According to MGGAC, MnW$_{2}$Ti [P4/nmm, no. 129] ((001) plane strained biaxially by -1.2%) has a reflectance at 589 nm of 54.34 %, a refractive index at 589 nm of 4.047, an extinction coefficient at 589 nm of 3.159, a refractive index at 193 nm of 1.370 and an extinction coefficient at 193 nm of 3.100.
According to SevenNet-0 (machine-learned potential), Pd6InGe [Fmmm] has a lowest optical phonon at the zone centre (negative if imaginary) of -30.09 cm⁻¹.
According to WC, cobalt phosphoselenide [P2$_{1}$3, no. 198] has a formation energy of -0.6 eV/atom.
According to TASK, IrCo$_{3}$Ti$_{4}$As$_{4}$ [P$\bar{4}$3m, no. 215] has a calculated band gap of 1.2 eV.
At the HSE level, NbHfCdC [P2/m, no. 10] shows an elastic Debye temperature of 379.8 K.
According to LAK, delta-TiH2 [Fm-3m] (-1% uniaxial strain along [110]) has a volume of 7 Å³/atom. When unstrained TiH2 (Fm-3m) is measured, the volume is 7.42 Å³/atom (diffraction).
According to vdW-DF3-opt2, potassium gallium disulfide [I$\bar{4}$2d, no. 122] has a volume of 25 Å³/atom.
At the TPSS level, Ag$_{3}$Hg$_{4}$ [I4/mmm, no. 139] shows a density of states within about 0.2 eV of the Fermi level of 0.330 states/eV per atom.
At the SOGGA11-X level, Cd$_{2}$Mg$_{2}$S$_{2}$TeSe [Pm, no. 6] shows a calculated band gap of 3.9 eV.
According to EAM (force field), δ-Ni$_{2}$Al$_{3}$ has a volume of 13 Å³/atom.
According to r²SCAN+D3(BJ), dimorphite (As4S3) [Pnma] has a volume of 26 Å³/atom. Experiment gives it a volume of 26.08 Å³/atom (diffraction).
According to HSE, Al$_{2}$CuRuCo [P4mm, no. 99] has a calculated band gap of 0.0 eV.
At the PET-OMAD-S+D3(BJ) (machine-learned potential) level, C$_{4}$H$_{12}$I$_{4}$N$_{2}$ [P$\bar{1}$, no. 2] (P = 9 GPa) shows a volume of 10 Å³/atom. In experiments on C4H12I4N2 (P-1) at ambient pressure, the volume is 14.74 Å³/atom (295 K, diffraction).
According to WC, Li$_{5}$PTe [P4/mmm, no. 123] has a hole mass (harmonic mean over directions) of 0.465 m_e.
At the r²SCAN level, Hg$_{4}$ZnBeS$_{2}$Se$_{4}$ [Cm, no. 8] shows a formation energy of -0.5 eV/atom.
At the r²SCAN level, K2MnGeF6 [R-3] (-2% biaxial strain in the (0001) plane) shows a volume of 15 Å³/atom.
At the MS1 level, SnAu$_{2}$Mn [Fm$\bar{3}$m, no. 225] (+1.5% [111] uniaxial strain, lateral dimensions fixed) shows a magnetic moment of 1.1 μB/atom.
According to HLE17, Cr2BiTe6 [P-31m] (spins alternating (11-20) planes) has a density of states within about 0.4 eV of the Fermi level of 0.586 states/eV per atom and a largest spin moment on one atom of 3.561 μB.
According to r²SCAN, Ca$_{2}$Sb$_{3}$AsP$_{2}$ [P1, no. 1] has a volume of 27 Å³/atom.
According to HSE12s, V2MoNi [P4/mmm] (at 6 GPa) has a density of states within about 0.2 eV of the Fermi level of 0.853 states/eV per atom and a mean Fermi velocity of 3.257 10⁵ m/s.
At the HSE level, InAl3Sb3As [P3m1] (+2% biaxial strain in the (11-20) plane, other dimensions held) shows a calculated smallest direct gap of 0.234 eV, an energy relative to the unstrained cell of 9.954 meV/atom and a mean in-plane stress, positive in tension of 2.570 GPa.
At the DFT-LDA level, C$_{6}$H$_{8}$FNSe$_{2}$ [P4$_{1}$, no. 76] (remark: doubtful: it includes the strain energy of another functional's geometry) shows a formation energy of -0.1 eV/atom.
At the r²SCAN+D3(BJ) level, In3B3N4P2 [Amm2] (on the lattice of In3B3N4As2) shows a mean distance to the nearest neighbour of 1.723 Å and a mean distance from the P site to its first shell of neighbours of 2.506 Å.
According to AM05, Pt$_{2}$SeO [P4/mmm, no. 123] has a calculated band gap of 0.0 eV.
According to r²SCAN, PtTaF6 [Fm-3m] has a volume of 20 Å³/atom.
At the GGA-PBEsol level, Si$_{3}$GeSn$_{2}$ [P3m1, no. 156] ((0001) plane strained biaxially by -2%) shows a density of states within about 0.4 eV of the Fermi level of 0.191 states/eV per atom, an energy relative to the unstrained cell of 9.562 meV/atom and a mean in-plane stress, positive in tension of -3.018 GPa.
According to GFN1-xTB (tight binding), CSi$_{5}$ [C222, no. 21] ((010) plane strained biaxially by +1.5%) has an energy relative to the unstrained cell of 4.048 meV/atom and a mean in-plane stress, positive in tension of 2.389 GPa.
According to AM05, MnGaLi$_{2}$Se$_{4}$ [P2/m, no. 10] (ferromagnetic) has a density of states within about 0.4 eV of the Fermi level of 0.296 states/eV per atom, a spin polarisation near the Fermi level of 27.23 % and a largest spin moment on one atom of 3.490 μB.
At the GGA-PBEsol level, Al$_{8}$Ir [I4/mmm, no. 139] (P = 5 GPa) shows a volume of 15 Å³/atom.
According to GGA-PBEsol, TiZr$_{2}$Hf$_{2}$Se$_{10}$ [R3m, no. 160] has a formation energy of -1.0 eV/atom.
According to HSE, tin(II) sulfide [P2$_{1}$/m, no. 11] (fixed SnSe cell) has a calculated smallest direct gap of 1.653 eV and a hole mass (harmonic mean over directions) of 0.315 m_e. As measured, unstrained SnS (orthorhombic, Pnma) has a hole mass of 0.95 m_e (density-of-states). As measured, unstrained SnS (α, orthorhombic) has a smallest direct gap of 1.3 eV.
According to HSE, Sr2LaRuO6 [P-1] has a formation energy of -2.5 eV/atom.